First-principles data

Calculations on AuHf4IrSi4 in P4/m with r²SCAN yield a density of 12.28 g/cm³, a mean distance to the nearest neighbour of 2.517 Å, a lattice constant a of 6.382 Å, a lattice constant c of 4.036 Å, a mean distance from Ir to its 4 nearest neighbours of 2.438 Å and a mean distance from Au to its 4 nearest neighbours of 2.576 Å.
With r²SCAN+SOC, we obtain for a neutral Zn vacancy (site 1 of 4) in Cd2Zn4SeTe5 in P1 (24-atom cell, from the pure elements) (remark: doubtful: it includes the strain energy of another functional's geometry) a formation energy of 2.39 eV.
With GGA-PBEsol, we obtain for rhombohedral zinc germanate a volume of 13.3 Å³/atom. Experiment gives Zn2GeO4 (R-3) a volume of 13.41 Å³/atom (diffraction).
Calculations on TaPd9Ga2 in P4/mmm with r²SCAN yield a lattice constant a of 3.910 Å and a lattice constant c of 11.67 Å.
With r²SCAN, we obtain for a substitutional Zn impurity at the Ga site in AuCu3-type Ga3Sc (1 out of 24) a substitution energy of -0.03 eV.
Calculations on the (010) AsMgPSi surface in Cc (film thickness 4.1 Å) with HSE yield an electron affinity of 4.03 eV.
Calculations on a 2D sheet of Hf2S4Se2Zr in C2 (2 layers thick) with rVV10 yield a computed band gap of 0.92 eV.
With HSE, we obtain for Mg2SnZnO4 in Pm a computed widest gap near the Fermi level of 2.147 eV and a computed gap between filled and empty levels of 2.147 eV.